{"compound": "TiSi3NbC5", "space_group": "P3m1", "method": "HSE06 hybrid DFT", "remark": "doubtful: it includes the strain energy of another functional's geometry", "heat of formation [eV/atom]": -0.14}
{"compound": "HgPbSe₂", "space_group": "C2/m", "method": "r2SCAN-L", "density of states within about 0.2 eV of the Fermi energy [states/eV per atom]": 0.132}
{"compound": "Co₄Ga₂ScTa", "space_group": "P6̄m2", "method": "MACE-MPA-0 (machine-learned potential)", "remark": "without LO-TO splitting", "top zone-centre optical mode [cm-1]": 255}
{"compound": "Sr7Bi3O2", "space_group": "I4/mmm", "method": "HSE06 hybrid DFT", "calculated band gap [eV]": 0.00}
{"compound": "C6HBr2N3O6", "space_group": "C2", "method": "HSE06+D3(BJ)", "remark": "without LO-TO splitting", "top zone-centre optical mode [cm-1]": 3238}
{"compound": "C₁₆H₈N₂", "space_group": "P1̄", "system": "under 2 GPa", "method": "HSE06+D3", "electron effective mass [mₑ]": 1.65}
{"compound": "6H-SiC", "space_group": "P63mc", "system": "started as P63mc (form 2)", "experimental value": "volume 10.36 Å³/atom (6-layer polytype, diffraction)", "method": "r2SCAN meta-GGA", "V/N [Å³/atom]": 10.3}
{"compound": "lanthanum strontium aluminate", "space_group": "I4mm", "method": "TPSS", "V/N [Å³/atom]": 12.8}